Task: estimate the HSE result for Ag4Zn5Al intermetallic in P4/mmm, no. 123 (remark: doubtful).
Answer: density of states within about 0.2 eV of the Fermi level 0.212 states/eV per atom

Task: estimate the SevenNet-0 (machine-learned potential) result for ilmenite NiTiO3 in R-3 (at 4 GPa).
Answer: volume 10.1 Å³ per atom
Experimentally, NiTiO3 (R-3) at ambient pressure has a volume of 10.11 Å³/atom (diffraction).

Task: estimate the GGA-PBEsol result for MnWCo3 in Cc.
Answer: density of states within about 0.2 eV of the Fermi level 1.129 states/eV per atom, spin polarisation near the Fermi level 21.16 % and largest spin moment on one atom 2.223 μB

Task: estimate the optB88-vdW result for Ir2CuAl4 in R-3m (+1.5% biaxial strain in the (0001) plane, other dimensions held).
Answer: density of states within about 0.2 eV of the Fermi level 0.260 states/eV per atom

Task: estimate the GGA-PBEsol result for NdAs2O4Cl in P4/mmm, no. 123.
Answer: spin polarisation near the Fermi level 96.26 % and largest spin moment on one atom 2.711 μB

Q: What does rev-vdW-DF2 give for PdO2F5 in P1, no. 1 (uniaxial [001] strain of -2.4%)?
A: The density of states within about 0.2 eV of the Fermi level is 0.680 states/eV per atom, the energy relative to the unstrained cell is 0.509 meV/atom and the uniaxial stress, positive in tension is -0.638 GPa.

Q: What does HSE give for Sr2Ag2SeTeF2 in P4mm?
A: The lattice constant a is 4.262 Å, the lattice constant c is 9.524 Å, the density is 6.099 g/cm³ and the mean distance to the nearest neighbour is 2.662 Å.

Q: What does GGA-PBEsol give for SrTlB2O6 in R-3, no. 148?
A: The volume is 12.9 Å³ per atom.

Task: estimate the r²SCAN result for LaYbH2O4 in Pm, no. 6 (-2.4% equibiaxial strain in (100)) (remark: 4f levels left out).
Answer: calculated band gap 4.45 eV

Task: estimate the r²SCAN result for Mn5Pt in P-62m (on the lattice of Mn5Ni).
Answer: mean distance to the nearest neighbour 2.416 Å and mean distance from the Pt site to its 12 nearest neighbours 2.465 Å

Q: What does r²SCAN give for the uranium nickel phosphide UNiP2 in P4/nmm, no. 129 (+1% equibiaxial strain in (001))?
A: The calculated band gap is 0.00 eV.

Q: What does r2SCAN+D3(BJ) give for ordered TiS0.5Se0.5Te in R3m, no. 160 (using the Mo2SSeTe2 cell parameters)?
A: The mean distance to the nearest neighbour is 2.545 Å and the mean distance from the Ti site to its 6 nearest neighbours is 2.602 Å.

Q: What does PET-OMAD-S (machine-learned potential) give for the lead mercury sulfide Pb3HgS4 in P-43m, no. 215?
A: The volume is 32.2 Å³ per atom.

Q: What does r²SCAN give for the potassium thallium zinc phosphide KTlZn2P2 in P-3m1, no. 164 (remark: without LO-TO splitting)?
A: The highest zone-center phonon frequency is 342 cm⁻¹.

Q: What does GGA-PBEsol give for Zr4GaSiC2 in P-6m2, no. 187?
A: The density of states within about 0.2 eV of the Fermi level is 0.347 states/eV per atom.

Task: estimate the HSE result for the barium iridium oxide Ba2IrO4 in I4/mmm, no. 139 (-1% equibiaxial strain in (001)).
Answer: volume 14.9 Å³ per atom